With TM, we obtain for InNiSn in F-43m a heat of formation of -0.3 eV atom⁻¹.
Calculations on SnAu₄Mg₃ in No. 229 with DFT-PBEsol yield a heat of formation of -0.5 eV atom⁻¹.
With DFT-HSE06, we obtain for In₂B₄As₃Sb₃ in No. 156 a heat of formation of 0.2 eV atom⁻¹.
Calculations on Co₂ZrHfAs₂ in No. 115 with r2SCAN+rVV10 yield a heat of formation of -0.9 eV atom⁻¹.
With MACE-MPA-0+D3(BJ) (machine-learned potential), we obtain for Rb2K2Sr3CaBi4 in Fmm2 a heat of formation of -0.7 eV atom⁻¹.
With r2SCAN+rVV10, we obtain for Mg6In2O in P4/mmm a heat of formation of -0.6 eV atom⁻¹.
Calculations on PdRhCo3 in Cmmm with PET-OMat-S (machine-learned potential) yield a heat of formation of 0.1 eV atom⁻¹.
Calculations on CdPSeS₂ in No. 12 with rVV10 yield a heat of formation of -0.4 eV atom⁻¹.
Calculations on carbon ditelluride (CTe₂) in No. 205 with rVV10 yield a heat of formation of 1.1 eV atom⁻¹.
Calculations on Ga₂Rh₃La in No. 191 with rev-vdW-DF2 yield a heat of formation of -0.8 eV atom⁻¹.
With DFT (LDA), we obtain for Pb4SnSe2Te3 in R3m (remark: doubtful: it includes the strain energy of another functional's geometry) a heat of formation of -0.4 eV atom⁻¹.
Calculations on BZO (BaZrO₃) in No. 194 with DFT-PBEsol yield a heat of formation of -3.3 eV atom⁻¹. When BaZrO3 (cubic perovskite, Pm-3m) is measured, the formation enthalpy is -1780 kJ/mol (powder, 298.15 K, emf third-law analysis combined with binary oxide data).
Calculations on SnInAu in No. 129 with vdW-DF-C09 yield a heat of formation of -0.1 eV atom⁻¹.
With r2SCAN+D3(BJ)-ATM+SOC, we obtain for Mg₄Rb₂KCsP₄ in No. 107 a heat of formation of -0.8 eV atom⁻¹.
Calculations on Sn₃Au₂Sc₃ in No. 189 with PET-OMat-S (machine-learned potential) yield a heat of formation of -0.7 eV atom⁻¹.
With PET-OMat-S (machine-learned potential), we obtain for CdMgC₂N₄ in No. 166 (1 + 1 superlattice) a heat of formation of -0.3 eV atom⁻¹.
Calculations on Ti6BSb2 in P-62m with DFT-PBEsol yield a heat of formation of -0.6 eV atom⁻¹.
Calculations on Ti4C2GeZn in P-6m2 with DFT (LDA) (remark: doubtful: it includes the strain energy of another functional's geometry) yield a heat of formation of -0.7 eV atom⁻¹.
With MACE-MPA-0 (machine-learned potential), we obtain for MnPd2 in Immm (remark: not the ground state) a heat of formation of -0.2 eV atom⁻¹.
Calculations on Mo₃Ti in No. 225 with rev-vdW-DF2 yield a heat of formation of -0.1 eV atom⁻¹.
With r2SCAN+rVV10, we obtain for SnInTi₆ in No. 200 a heat of formation of -0.3 eV atom⁻¹.
Calculations on ordered PbSe₀.₅Te₀.₅ in No. 12 with DFT-HSE06 yield a heat of formation of -0.5 eV atom⁻¹.
Calculations on Lu10CuAu in I4/mmm with PET-OMat-S (machine-learned potential) yield a heat of formation of -0.2 eV atom⁻¹.
Calculations on ordered Sr₀.₇₅Ba₀.₂₅S in No. 221 with RPA@r2SCAN yield a heat of formation of -2.5 eV atom⁻¹.
With r2SCAN+D3(BJ), we obtain for AlHg₂LiSe₄ in No. 82 a heat of formation of -0.7 eV atom⁻¹.
With DFT-PBEsol, we obtain for TiZnNi6 in Cmmm a heat of formation of -0.3 eV atom⁻¹.
With optB88-vdW, we obtain for Ga₄B₂As₅Sb in No. 156 (remark: doubtful: it includes the strain energy of another functional's geometry) a heat of formation of 0.0 eV atom⁻¹.
Calculations on Ca2CdO3 in P-3m1 with mBEEF yield a heat of formation of -2.5 eV atom⁻¹.
With r2SCAN+D3(BJ)-ATM, we obtain for SnCaSrO₄ in No. 26 a heat of formation of -2.7 eV atom⁻¹.
With DFT-r2SCAN, we obtain for Mo₃ZrCN₃ in No. 38 a heat of formation of -0.5 eV atom⁻¹.
With DFT-r2SCAN, we obtain for LaPbS2Cl in P21/m a heat of formation of -1.8 eV atom⁻¹.
Calculations on InB₄N₅ in No. 119 with DFT-HSE06 yield a heat of formation of -0.6 eV atom⁻¹.